DFT results

## Ca<sub>4</sub>Zn<sub>2</sub>Al in R-3m, #166
MACE-MPA-0 (machine-learned potential) results
formation energy: -0.17 eV atom⁻¹

## CaGa<sub>2</sub>Se<sub>2</sub>Te<sub>2</sub> in Cccm, #66
DFT-r2SCAN results
static dielectric constant ε<sub>0</sub>: 14.6

## Nb3WCN2 in Imm2
DFT (LDA) results
remark: doubtful: it includes the strain energy of another functional's geometry
formation energy: -0.93 eV atom⁻¹

## Li2TaO3 in C2/m, Imm2 order
SCAN+rVV10 results
calculated VBM–CBM gap: 0.00 eV

## Pd7Ge2Si2 in P3m1
DFT-PBEsol results
cell volume per atom: 15.4 Å³ per atom

## CaAuBi in P6<sub>3</sub>mc, #186, (0001) in-plane biaxial strain of +3%
DFT-PBEsol results
cell volume per atom: 26.4 Å³ per atom
experimental value: unstrained CaAuBi (F-43m): volume 26.80 Å³/atom (diffraction)

## Pb<sub>2</sub>SnTiO<sub>6</sub> in P4/mmm, #123
DFT-r2SCAN results
cell volume per atom: 12.9 Å³ per atom

## C<sub>8</sub>H<sub>9</sub>NO in P-1, #2
HSE06+D3 results
calculated minimum vertical band gap: 4.587 eV

## YFe<sub>2</sub>C<sub>2</sub> in I4/mmm, #139
optPBE-vdW results
cell volume per atom: 11.4 Å³ per atom

## Fe<sub>5</sub>CoNi in Cm, #8, (100) in-plane biaxial strain of -1.5%
DFT-r2SCAN results
distance from Ni to its farthest first-shell neighbor: 2.931 Å
ε<sub>⊥</sub> (normal to the (100) plane): 1.548 %

## Ni<sub>4</sub>AuIn in C2/m, #12, external pressure of 2.5 GPa
BEEF-vdW results
cell volume per atom: 13.6 Å³ per atom

## CrTa<sub>4</sub>NbC<sub>6</sub> in P2/m, #10
r2SCAN+rVV10 results
formation energy: -0.61 eV atom⁻¹

## La<sub>4</sub>PdIrSn<sub>8</sub> in Cm, #8
DFT-r2SCAN results
formation energy: -0.78 eV atom⁻¹

## InAl<sub>3</sub>P<sub>4</sub> in Amm2, #38, (100) in-plane biaxial strain of -1%
DFT-PBEsol results
cell volume per atom: 21.3 Å³ per atom

## P2-NaCoO<sub>2</sub>, shear strain of +1.5% between the [1-100] and [0001] directions
DFT-r2SCAN results
remark: doubtful
hole effective mass m<sub>h</sub>* harmonically averaged over directions: 3.938 m_e

## Mo<sub>3</sub>WSe<sub>8</sub> in R3m, #160
r2SCAN+D3(BJ) results
cell volume per atom: 20.5 Å³ per atom